DFT results

Calculations on MnGeO3 (C2/c) with r²SCAN+U+rVV10 yield a mean atomic volume of 11.8 Å³ per atom. When MnGeO3 (Pbca) is measured, the volume is 12.20 Å³/atom (diffraction). Calculations on monoclinic Hf4BN3 (C2/m, #12) with r2SCAN meta-GGA yield a mean atomic volume of 12.2 Å³ per atom. Calculations on triclinic Pt3Ni2 (P-1, #2) with r2SCAN meta-GGA yield a mean atomic volume of 13.7 Å³ per atom. Calculations on monoclinic ordered GeSe0.5S0.5 (P21/m, #11) with r²SCAN+rVV10 yield a mean atomic volume of 22.4 Å³ per atom. Calculations on cubic Ca4LiB3N6 (Im-3m, #229) with r2SCAN meta-GGA yield a mean atomic volume of 12.7 Å³ per atom. As measured, Ca4LiB3N6 (Im-3m) has a volume of 12.86 Å³/atom (diffraction). With r2SCAN meta-GGA, we obtain for cubic Ir2Sr2O7 (Fd-3m, #227) a mean atomic volume of 12.9 Å³ per atom. With r²SCAN+rVV10, we obtain for Zn(C2H7ON4)(PO4) (P21/c) a mean atomic volume of 8.7 Å³ per atom. With r²SCAN+rVV10, we obtain for tetragonal terbium arsenate (TbAsO4) (I41/amd, #141) a mean atomic volume of 13.1 Å³ per atom. Measurements on it find a volume of 13.24 Å³/atom (diffraction). With r²SCAN+rVV10, we obtain for monoclinic Bi8Ga15RuP8 (C2, #5) a mean atomic volume of 24.8 Å³ per atom. With r²SCAN+U, we obtain for triclinic TaTi9Ca9NaSi10O50 (P1, #1) a mean atomic volume of 11.6 Å³ per atom. With r2SCAN meta-GGA, we obtain for cubic Co24Fe7Nb (Pm-3m, #221) a mean atomic volume of 11.2 Å³ per atom. With r2SCAN meta-GGA, we obtain for tetragonal AgPd2 (I4/mmm, #139) a mean atomic volume of 15.6 Å³ per atom. Calculations on Pb31GeSe32 (R3m) with DFT-LDA yield a mean atomic volume of 27.4 Å³ per atom. Calculations on cubic PdMgTe (F-43m, #216) with r2SCAN meta-GGA yield a mean atomic volume of 21.4 Å³ per atom. Calculations on tetragonal TlCsSe (P4/nmm, #129) with r²SCAN+rVV10 yield a mean atomic volume of 37.5 Å³ per atom. Calculations on monoclinic CuCd2P2O8 (P21/c, #14) with r²SCAN+U yield a mean atomic volume of 12.0 Å³ per atom. In the lab, CuCd2P2O8 (P-1) shows a volume of 12.51 Å³/atom (295 K, diffraction). Calculations on LiInO2 (R-3m) with r²SCAN+rVV10 yield a mean atomic volume of 10.8 Å³ per atom. With r2SCAN meta-GGA, we obtain for trigonal Al2Ga4O9 (P-3c1, #165) a mean atomic volume of 9.3 Å³ per atom. Calculations on monoclinic CoY2Si2 (C2/m, #12) with r2SCAN meta-GGA yield a mean atomic volume of 18.9 Å³ per atom. With r2SCAN meta-GGA, we obtain for tetragonal HfGeAs (P4/nmm, #129) a mean atomic volume of 18.4 Å³ per atom. With r2SCAN meta-GGA, we obtain for trigonal ordered Cd0.2Zn0.8S (P3m1, #156) a mean atomic volume of 20.7 Å³ per atom. Calculations on AgGeAsSe (R3m) with r2SCAN meta-GGA yield a mean atomic volume of 24.8 Å³ per atom. Calculations on cubic AgCu4Zr (F-43m, #216) with DFT (PBEsol) yield a mean atomic volume of 13.6 Å³ per atom. Calculations on trigonal Au2Ag7 (P-31m, #162) with r2SCAN meta-GGA yield a mean atomic volume of 17.3 Å³ per atom.